First-principles data

Compound & Symmetry & Case & Functional & Calculated E_g [eV] & experiment \\
\hline
yttrium oxide (Y2O3) & - & (001) film, about 13 Å thick, with Gd for the outermost Y & HISS & 3.64 & - \\
Mo4GaGeC2 & P-6m2 & (11-20) surface, 7.7 Å film & HSE06 & 0.00 & - \\
Hf3Zn2In & P4/mmm & (101) surface, 11.7 Å film & HSEsol & 0.00 & - \\
sodium lithium antimonide (NaLi2Sb) & Fm-3m, #225 & (110) slab, 7.2 Å film & HSE06 & 0.94 & - \\
YAlN2 & Pna21 & (010) surface, 3.5 Å film & HSE06 & 2.50 & - \\
rubidium lithium zinc oxide (RbLiZnO2) & C2/m, #12 & (100) slab, 14.3 Å film & HSE06 & 2.79 & - \\
(100)-oriented UBC surface & Cmcm, #63 & 9.0 Å film & r2SCAN+SOC & 0.00 & - \\
(100)-oriented intermetallic ScPd7Ga2 surface & I4/mmm, #139 & 8.0 Å film & PBEsol & 0.00 & - \\
intermetallic TiCu8 & I4/mmm, #139 & - & r2SCAN-L & 0.00 & - \\
2H-MoSSe & P63mc, #186 & sheet, 3 layers & HSE06@PBE & 0.68 & MoSSe (P3m1): optical gap 1.68 eV (film, 1 layer, photoluminescence) \\
(100)-oriented intermetallic CaCo4In6 surface & I-42m, #121 & 9.9 Å film & HSE06 & 0.00 & - \\
(10-10)-oriented intermetallic Sr3RhIn3Sn2 surface & P-62m, #189 & 20.0 Å film & r2SCAN+SOC & 0.00 & - \\
intermetallic Ag6InAl & R-3, #148 & - & HSEsol & 0.00 & - \\
rubidium scandium mercury bromide (RbScHgBr6) & P312, #149 & - & PBEsol & 2.02 & - \\
barium tin oxide (BaSnO3) & C2/c, #15 & (010) slab, 10.4 Å film & HSE06 & 3.05 & bulk BaSnO3 (perovskite, Pm-3m): band gap 3.1 eV \\
manganese copper germanide (Mn3Cu4Ge2) & - & (10-10) film, about 12 Å thick (on the ordered crystal's own axes) & HSE06 & 0.00 & - \\
lutetium cobalt germanide (LuCo2Ge2) & I4/mmm, #139 & (100) slab, 7.7 Å film & HISS & 0.00 & - \\
(010)-oriented intermetallic LaNi2Al5 surface & Immm, #71 & 10.5 Å film & HSE06 & 0.00 & - \\
CuAgZnGeSe4 & C2, #5 & - & optPBE-vdW & 0.00 & - \\
strontium gold tin selenide (SrAu2SnSe4) & I222, #23 & (010) slab, 19.7 Å film & HSE06 & 1.78 & - \\
iron aluminum germanide (Fe3AlGe) & - & (10-11) film, about 8 Å thick (on the ordered crystal's own axes), with In for the outermost Al & HSE06 & 0.00 & - \\
(001)-oriented GeSi2 surface & Pmna, #53 & 5.5 Å film, hydrogen-capped & sX-LDA & 2.19 & - \\
Fe2Co7Si3 & Immm & - & PBEsol+DMFT & 0.00 & - \\
(11-20)-oriented intermetallic Au3Ag2In surface & P-6m2, #187 & 8.9 Å film & HSE12s & 0.00 & - \\
half-Heusler TiNiSb & - & - & HSE06 & 0.00 & - \\
zirconium niobium selenide (ZrNbSe4) & P2/m, #10 & sheet, 2 layers & HISS+SOC & 0.00 & - \\
KGaH2 & Cmcm & (001) surface, 13.5 Å film & HISS & 0.35 & - \\
intermetallic Y8FeGa2 & C2/m, #12 & - & r2SCAN+rVV10 & 0.00 & - \\
MoRu2Ni & - & (100) film, about 8 Å thick ({11-20} on the underlying hexagonal axes), with Pt for the outermost Ni & optB88-vdW & 0.00 & - \\
KClF2 & R-3m, #166 & - & HSE06 & 5.25 & - \\
intermetallic IrPt & I41/amd, #141 & - & HSE06 & 0.00 & - \\
hafnium niobium tin sulfide (HfNbSnS6) & P312, #149 & - & LDA & 0.00 & - \\